Computed values

Calculations on LiF2 (P-1, no. 2) with HSE06 yield a calculated smallest valence-to-conduction band gap at the same k-point of 4.403 eV.
Calculations on Mg2SiO4 (P-3m1, no. 164) (biaxially strained by +3% in the (0001) plane) with HSE06 yield a calculated smallest valence-to-conduction band gap at the same k-point of 6.332 eV. When unstrained Mg2SiO4 (forsterite, Pnma) is measured, the optical gap is 7.5 eV (single crystal, onset of absorption, possibly excitonic, band gap may be higher, optical transmission).
With HSE06, we obtain for CdGaSbTe (R3m, no. 160) (biaxially strained by +2.25% in the (0001) plane) a calculated smallest valence-to-conduction band gap at the same k-point of 0.316 eV, an elastic strain energy of 8.995 meV atom⁻¹ and a mean in-plane normal stress in the tension-positive convention of 2.076 GPa.
Calculations on SiGe (Imm2, no. 44) (at 2 gigapascals) with HSE06 yield a calculated smallest valence-to-conduction band gap at the same k-point of 0.842 eV.
With HSE06, we obtain for Y2O2Se (P-3m1) (+3.6% biaxial strain in the (0001) plane, other dimensions held) a calculated smallest valence-to-conduction band gap at the same k-point of 3.383 eV.
Calculations on K2MgSnSe4 (I-4, no. 82) with DD-RSH-CAM yield a calculated smallest valence-to-conduction band gap at the same k-point of 3.556 eV.
Calculations on In3Ga3AlSb7 (R3m, no. 160) with HSE06 yield a calculated smallest valence-to-conduction band gap at the same k-point of 0.279 eV.
Calculations on CaBi2ZrO6 (R3, no. 146) (at 1.5 gigapascals) with HSE06 yield a calculated smallest valence-to-conduction band gap at the same k-point of 4.399 eV.
Calculations on CdZnSeTe (Pmm2, no. 25) with HSE06 yield a calculated smallest valence-to-conduction band gap at the same k-point of 1.448 eV.
With r²SCAN0, we obtain for Cs2Y2MgCdSe6 (Amm2, no. 38) (using the Cs2Y2MgZnSe6 cell parameters) a calculated smallest valence-to-conduction band gap at the same k-point of 4.334 eV.
With r2SCAN, we obtain for AlBN2 (P-4m2, no. 115) (at 6 gigapascals) a calculated smallest valence-to-conduction band gap at the same k-point of 3.699 eV.
With B3LYP+SOC, we obtain for Ag2CdI4 (I-42m, no. 121) a calculated smallest valence-to-conduction band gap at the same k-point of 2.865 eV.
Calculations on Ca3PBr3 (Pm-3m, no. 221) (using the Ca3AsBr3 cell parameters) with WC yield a calculated smallest valence-to-conduction band gap at the same k-point of 1.633 eV.
Calculations on HfSiO4 (I41/amd) (+2% biaxial strain in the (110) plane) with r²SCAN0 yield a calculated smallest valence-to-conduction band gap at the same k-point of 8.756 eV, an elastic strain energy of 9.555 meV atom⁻¹ and a mean in-plane normal stress in the tension-positive convention of 7.106 GPa.
With WC, we obtain for MgO a calculated smallest valence-to-conduction band gap at the same k-point of 4.630 eV. Experiment gives it a band gap of 7.7 eV (rock salt).
Calculations on BaGeAs2O8 (C2/m, no. 12) with vdW-DF3-opt2 yield a calculated smallest valence-to-conduction band gap at the same k-point of 3.169 eV.
With HSE06, we obtain for Mg3V2O8 (Cmce, no. 64) a calculated smallest valence-to-conduction band gap at the same k-point of 4.974 eV. Experimentally, Mg3V2O8 (Cmce) has an optical gap of 3.85 eV (fundamental absorption boundary, optical absorption).
Calculations on GeSe (R-3m, no. 166) with HSE06 yield a calculated smallest valence-to-conduction band gap at the same k-point of 0.403 eV. When GeSe (Pnma) is measured, the smallest direct gap is 1.15 eV (single crystal, room-temperature absorption).
Calculations on FeGa3 (P42/mnm, no. 136) with HSE06 yield a calculated smallest valence-to-conduction band gap at the same k-point of 1.581 eV.
Calculations on Hg3In3As2PSe3 (Cm, no. 8) (biaxially strained by +1.5% in the (010) plane) with HISS+SOC yield a calculated smallest valence-to-conduction band gap at the same k-point of 0.485 eV, an elastic strain energy of 5.816 meV atom⁻¹ and a mean in-plane normal stress in the tension-positive convention of 2.248 GPa.
With HSE06, we obtain for Ga4PAs2Sb (P-42m, no. 111) (using the Al4PAs2Sb cell parameters) a calculated smallest valence-to-conduction band gap at the same k-point of 0.864 eV.
Calculations on 6H-PbI2 (P3m1) with DD-r²SCANH yield a calculated smallest valence-to-conduction band gap at the same k-point of 3.494 eV. When PbI2 (hexagonal, P-3m1) is measured, the band gap is 2.3 eV (300 K, direct).
Calculations on Rb2TlInO4 (P2/m, no. 10) (biaxially strained by -2% in the (010) plane) with HSE06 yield a calculated smallest valence-to-conduction band gap at the same k-point of 2.786 eV.
Calculations on AlPTe3Se (P1, no. 1) with DSH yield a calculated smallest valence-to-conduction band gap at the same k-point of 1.438 eV.